PuAsTe [P4/nmm, no. 129]
functional: r2SCAN meta-GGA
total magnetic moment per atom: 1.6 Bohr magnetons per atom

TbPtAs [F-43m]
functional: optPBE-vdW
total magnetic moment per atom: 2.0 Bohr magnetons per atom

SrV10O15 [Cmce, no. 64], uniaxial strain ε = +3% along [010]
functional: DFT (PBEsol)
total magnetic moment per atom: 0.2 Bohr magnetons per atom

Pt3Ni3Zn2 [Pmmm, no. 47]
functional: r2SCAN meta-GGA
total magnetic moment per atom: 0.3 Bohr magnetons per atom

Ti3MoRu3Co [P4mm, no. 99], +3% biaxial strain parallel to (100)
functional: PBEsol+SOC
total magnetic moment per atom: 0.2 Bohr magnetons per atom

TiTaO4 [I-4m2, no. 119], (001) biaxial strain, ε_∥ = +1.6%, ε_⊥ = 0
functional: DFT (PBEsol)
total magnetic moment per atom: 0.1 Bohr magnetons per atom

Cs2KNiF6 [Fm-3m, no. 225]
functional: AM05+SOC
total magnetic moment per atom: 0.1 Bohr magnetons per atom

W2Ru7Co [P3m1]
functional: HSE06 hybrid DFT
total magnetic moment per atom: 0.2 Bohr magnetons per atom

LaCr2Si2 [I4/mmm, no. 139], uniaxial strain ε = +1.6% along [110]
functional: BEEF-vdW
total magnetic moment per atom: 0.0 Bohr magnetons per atom

KTlInTiCl6 [R3, no. 146]
functional: r2SCAN meta-GGA
total magnetic moment per atom: 0.1 Bohr magnetons per atom

NbRh2Fe [P4/mmm, no. 123]
functional: r2SCAN meta-GGA
total magnetic moment per atom: 0.8 Bohr magnetons per atom

CsCl-type cobalt monosilicide [Pm-3m, no. 221], ferromagnetic (110) planes stacked antiferromagnetically
functional: HSE06 hybrid DFT
total magnetic moment per atom: 0.0 Bohr magnetons per atom

Mn2RhSe4 [C2/m, no. 12], ↑↑ spin arrangement
functional: DFT (PBEsol)
total magnetic moment per atom: 0.8 Bohr magnetons per atom

NiPd2Co [I4/mmm, no. 139]
functional: r2SCAN meta-GGA
remark: doubtful: it relaxed to a cell whose proportions differ from the given one's by over 8%
total magnetic moment per atom: 0.9 Bohr magnetons per atom

PtCo5Al6 [Cmmm, no. 65]
functional: r2SCAN meta-GGA
total magnetic moment per atom: 0.2 Bohr magnetons per atom

FePd2Se2 [Ibam, no. 72]
functional: HSE06 hybrid DFT
total magnetic moment per atom: 0.5 Bohr magnetons per atom

MnFe2Si [Fm-3m], -2% biaxial strain in the (001) plane
functional: PBEsol+SOC
total magnetic moment per atom: 0.8 Bohr magnetons per atom
expt.: unstrained MnFe2Si (Fm-3m): saturation moment per atom 0.575 μB (saturation magnetization)

Sr2RuAlO6 [Fm-3m], +2% biaxial strain in the (001) plane, other dimensions held
functional: HSE06 hybrid DFT
remark: not the ground state
total magnetic moment per atom: 0.3 Bohr magnetons per atom

Mn4CoPtNi4 [P4/m, no. 83], +2% biaxial strain parallel to (001)
functional: r2SCAN meta-GGA
remark: not the ground state
total magnetic moment per atom: 2.0 Bohr magnetons per atom

W5Co [Cmmm]
functional: DFT-LDA
total magnetic moment per atom: 0.2 Bohr magnetons per atom

RuCoCuAl [P4mm, no. 99], +6.75% shear deformation between [001] and [110]
functional: PBEsol+SOC
total magnetic moment per atom: 0.4 Bohr magnetons per atom

IrIn2BiO8 [Cmmm, no. 65], (001) biaxial strain, ε_∥ = +1.6%, ε_⊥ = 0
functional: vdW-DF2
total magnetic moment per atom: 0.1 Bohr magnetons per atom

CrSn2 [P6222, no. 180], +0.75% biaxial strain parallel to (0001)
functional: r2SCAN meta-GGA
total magnetic moment per atom: 1.3 Bohr magnetons per atom

FePdCu2 [I-4m2, no. 119], magnetic ordering: UUD
functional: DFT-LDA
total magnetic moment per atom: 0.3 Bohr magnetons per atom